Compound, Symmetry, observed, Theory, Result
Hf2NiAu, P4mm, -, r²SCAN, mass density 14.44 g/cm3; mean nearest-neighbour distance 2.751 Å; a-axis lattice constant 3.340 Å; c-axis lattice parameter 6.315 Å; Hf-site bond length averaged over the 14 nearest neighbours 3.070 Å
In2Ga3P3TeSe2, Pmm2, -, r²SCAN, mass density 4.875 g/cm3; mean nearest-neighbour distance 2.449 Å; a-axis lattice constant 3.973 Å; cell parameter along the b axis 12.57 Å; c-axis lattice parameter 5.573 Å; mean nearest-neighbour (NN) distance of selenium for a coordination number of 2 2.534 Å
Sc2PtGa3, P3m1, -, r²SCAN, mass density 7.623 g/cm3; mean nearest-neighbour distance 2.637 Å; a-axis lattice constant 4.282 Å; c-axis lattice parameter 6.777 Å; Pt-site bond length averaged over the 10 nearest neighbours 2.796 Å
SrPbCl4, P4/mmm, -, r²SCAN, mass density 4.231 g/cm3; mean nearest-neighbour distance 3.028 Å; a-axis lattice constant 4.948 Å; c-axis lattice parameter 6.998 Å; Sr-site bond length averaged over the 8 nearest neighbours 3.028 Å
SrHfO3, Cmcm, SrHfO3 (perovskite): density = 7.74 g/cm³ (from unit-cell volume), r²SCAN, mass density 7.739 g/cm3; mean nearest-neighbour distance 2.172 Å; a-axis lattice constant 3.206 Å; cell parameter along the b axis 10.81 Å; c-axis lattice parameter 7.777 Å; Hf-site bond length averaged over the 6 nearest neighbours 2.106 Å
Pt5GaP, P4/mmm, "a = 3.9, c = 6.856 Å (tetragonal 1-5-1 layered structure, 300 K, synchrotron powder XRD)", r²SCAN, mass density 16.94 g/cm3; mean nearest-neighbour distance 2.528 Å; a-axis lattice constant 3.913 Å; c-axis lattice parameter 6.888 Å; Ga-site bond length averaged over the 12 nearest neighbours 2.787 Å
Al4AsBi3, P-43m, -, r²SCAN, mass density 5.673 g/cm3; mean nearest-neighbour distance 2.609 Å; a-axis lattice constant 6.189 Å; Al-site bond length averaged over the 4 nearest neighbours 2.682 Å
BiScF6, R-3, -, GGA-PBEsol, mass density 4.016 g/cm3; mean nearest-neighbour distance 2.044 Å; a-axis lattice constant 5.968 Å; c-axis lattice parameter 14.80 Å; Sc-site bond length averaged over the 6 nearest neighbours 2.013 Å
YIn3GaN5, R3m, -, HSE, mass density 6.279 g/cm3; mean nearest-neighbour distance 2.105 Å; a-axis lattice constant 3.496 Å; c-axis lattice parameter 42.95 Å; Y-site bond length averaged over the 4 nearest neighbours 2.208 Å
Pt4BP, P4/mmm, -, r²SCAN, mass density 16.01 g/cm3; mean nearest-neighbour distance 2.373 Å; a-axis lattice constant 3.837 Å; c-axis lattice parameter 5.791 Å; Pt-site bond length averaged over the 10 nearest neighbours 2.626 Å
Sb4BNAs4, I-4, -, r²SCAN, mass density 5.971 g/cm3; mean nearest-neighbour distance 2.148 Å; a-axis lattice constant 7.839 Å; c-axis lattice parameter 7.346 Å; B-site bond length averaged over the 4 nearest neighbours 2.069 Å
low-cristobalite AlPO4, -, "density = 2.28 g/cm³ (orthorhombic (pseudotetragonal), calculated from X-ray cell), a = 5.01 Å (C30 type, on the paper's own axes)", r²SCAN, mass density 2.300 g/cm3; mean nearest-neighbour distance 1.562 Å; a-axis lattice constant 7.092 Å; cell parameter along the b axis 7.104 Å; c-axis lattice parameter 6.990 Å; mean nearest-neighbour (NN) distance of aluminum for a coordination number of 4 1.739 Å
Sn4O, Pm-3m, -, r²SCAN, mass density 7.007 g/cm3; mean nearest-neighbour distance 2.643 Å; a-axis lattice constant 4.881 Å; mean distance between the Sn site and its first-shell neighbors 3.115 Å
Zn3HgS2Se2, C2, -, r²SCAN, mass density 5.694 g/cm3; mean nearest-neighbour distance 2.395 Å; a-axis lattice constant 12.57 Å; cell parameter along the b axis 5.658 Å; c-axis lattice parameter 5.662 Å; β (conventional cell) 116.4 degrees
TiCo2ZnGe2, P-3m1, -, r²SCAN, mass density 7.852 g/cm3; mean nearest-neighbour distance 2.434 Å; a-axis lattice constant 3.940 Å; c-axis lattice parameter 5.921 Å; Ti-site bond length averaged over the 14 nearest neighbours 2.886 Å
Cs2PuBrCl5, Cm, -, GGA-PBEsol, mass density 4.369 g/cm3; mean nearest-neighbour distance 2.832 Å; a-axis lattice constant 12.91 Å; cell parameter along the b axis 7.412 Å; c-axis lattice parameter 6.091 Å; β (conventional cell) 90.75 degrees